Within GW (G₀W₀@PBE), cubic BAs [F-43m] (+1% biaxial strain in the (001) plane) is found to have a computed energy gap of 1.59 eV. As measured, unstrained BAs (zincblende, F-43m) has a band gap of 1.83 eV (single crystal, UV-Vis transmission).